{"compound": "ZnK2GeCl6", "space_group": "R3, #146", "system": "+3% equibiaxial strain in (10-10), other strain components zero", "method": "DFT (PBEsol)", "remark": "without LO-TO splitting", "highest Γ-point phonon frequency [1/cm]": 344}
{"compound": "Al2C", "space_group": "P63/mmc, #194", "method": "DFT (r2SCAN)", "remark": "without LO-TO splitting", "highest Γ-point phonon frequency [1/cm]": 679}
{"compound": "Y2Sc3N5", "space_group": "I4/mmm, #139", "method": "PET-OMAD-S (machine-learned potential)", "remark": "without LO-TO splitting", "highest Γ-point phonon frequency [1/cm]": 654}
{"compound": "TiCuIn", "space_group": "P63mc", "system": "on the lattice of HfCuIn", "method": "DFT (r2SCAN)", "remark": "without LO-TO splitting", "highest Γ-point phonon frequency [1/cm]": 209}
{"compound": "GaCd2NaSe4", "space_group": "I-4, #82", "method": "PET-OMat-S (machine-learned potential)", "remark": "without LO-TO splitting", "highest Γ-point phonon frequency [1/cm]": 223}
{"compound": "ordered CuIn0.5Ga0.5", "space_group": "P4/mmm, #123", "system": "at the lattice parameters of Ir2InGa", "method": "MACE-MPA-0 (machine-learned potential)", "remark": "without LO-TO splitting", "highest Γ-point phonon frequency [1/cm]": 148}
{"compound": "Mg2SrAs2O8", "space_group": "R-3, #148", "method": "r2SCAN+D3(BJ)", "remark": "without LO-TO splitting", "highest Γ-point phonon frequency [1/cm]": 919}
{"compound": "CrVMoTaC2", "space_group": "P4mm, #99", "method": "MACE-MPA-0 (machine-learned potential)", "remark": "without LO-TO splitting", "highest Γ-point phonon frequency [1/cm]": 662}
{"compound": "AlRh2Ta", "space_group": "P4/mmm, #123", "method": "PET-OMat-S (machine-learned potential)", "remark": "without LO-TO splitting", "highest Γ-point phonon frequency [1/cm]": 331}
{"compound": "B2 CoAl", "space_group": "Pm-3m", "system": "+1% biaxial strain in the (111) plane", "method": "HSE03", "remark": "without LO-TO splitting", "highest Γ-point phonon frequency [1/cm]": 344}
{"compound": "GeSe2", "space_group": "Fdd2", "method": "DFT (PBEsol)", "remark": "without LO-TO splitting", "highest Γ-point phonon frequency [1/cm]": 314}
{"compound": "barium silicide", "space_group": "P6/mmm, #191", "system": "-1% uniaxial deformation along [11-20]", "method": "DFT (PBEsol)", "remark": "without LO-TO splitting", "highest Γ-point phonon frequency [1/cm]": 443, "measured": "BaSi2 (orthorhombic, Pnma): highest zone-centre phonon 486 cm⁻¹ (film, Raman microscopy)"}
{"compound": "CrTa5", "space_group": "C2/m, #12", "system": "+1% uniaxial deformation along [001]", "method": "DFT (r2SCAN)", "remark": "without LO-TO splitting", "highest Γ-point phonon frequency [1/cm]": 235}
{"compound": "ordered Ge0.2Si0.8C", "space_group": "P3m1, #156", "method": "PET-MAD-S 1.6 (machine-learned potential)", "remark": "without LO-TO splitting", "highest Γ-point phonon frequency [1/cm]": 905}
{"compound": "FeNi2Ag", "space_group": "R-3m", "method": "PET-OMat-S (machine-learned potential)", "remark": "without LO-TO splitting", "highest Γ-point phonon frequency [1/cm]": 288}
{"compound": "TiSc2O", "space_group": "P63/mmc, #194", "method": "DFT (PBEsol)", "remark": "without LO-TO splitting", "highest Γ-point phonon frequency [1/cm]": 400}